First-principles data

- (001) Hf$_3$TiO$_8$ surface (space group I$\bar{4}$2m, No. 121), terminated by 2 O over HfTi, from the bulk band edges: r2SCAN electron affinity χ 4.17 eV
- (211) Mg$_3$BN$_3$ surface (space group P4/mmm, No. 123), terminated by a half layer of Mg over Mg and N, from the bulk band edges: r2SCAN electron affinity χ 2.66 eV
- (100) Ho$_3$GaO$_6$ surface (space group Cmc2$_1$, No. 36), terminated by a half layer of O over Ho, a half layer of O and HoGaO$_2$, from the bulk band edges: r2SCAN (remark: 4f levels left out) electron affinity χ 1.69 eV
- (01$\bar{1}$) CuSeO$_4$·5H$_2$O surface (space group P$\bar{1}$, No. 2), terminated by H (out of SeH) over OH (out of O$_2$H), O (out of OH), H, H (out of OH), O (out of O$_2$H), OH, Se (out of SeH) and H, from the bulk band edges: r²SCAN+rVV10 electron affinity χ 4.48 eV
- (021) VS surface (space group Cmcm, No. 63), terminated by a half layer of S over a half layer of V, a half layer of S and V, from the bulk band edges: r2SCAN electron affinity χ 3.73 eV
- altaite (PbTe), (210) surface, terminated by PbTe over PbTe, from the bulk band edges: HSE06 electron affinity χ 3.68 eV; vs experimental value: PbTe (Fm-3m): electron affinity = 4.6 eV (photoemission)
- (100) Sn$_7$GeO$_{16}$ surface (space group Immm, No. 71), terminated by 4 O over Sn$_7$GeO$_8$, from the bulk band edges: HSE06 electron affinity χ 6.25 eV
- (001) C$_4$H$_3$KN$_2$O$_4$ surface (space group C2/c, No. 15), terminated by O over K, from the bulk band edges: r²SCAN+rVV10 electron affinity χ 2.60 eV
- huntite-type terbium ferroborate, (101̄1) facet, outermost layer 2 O, subsurface Fe, from the bulk band edges: HSE06 (remark: 4f levels left out) electron affinity χ 4.57 eV
- (010) Sc$_2$Te$_3$ surface (space group C2/m, No. 12), terminated by ScTe$_2$ over Sc$_2$Te$_2$, from the bulk band edges: HSE06 electron affinity χ 4.39 eV
- (111) BaMgCoF$_6$ surface (space group C2/c, No. 15), terminated by F over Co and F, from the bulk band edges: HSE06 electron affinity χ 1.76 eV
- (10$\bar{1}$0) K$_6$CoS$_4$ surface (space group P6$_3$mc, No. 186), terminated by K over 2 K, from the bulk band edges: r²SCAN+rVV10 electron affinity χ 0.61 eV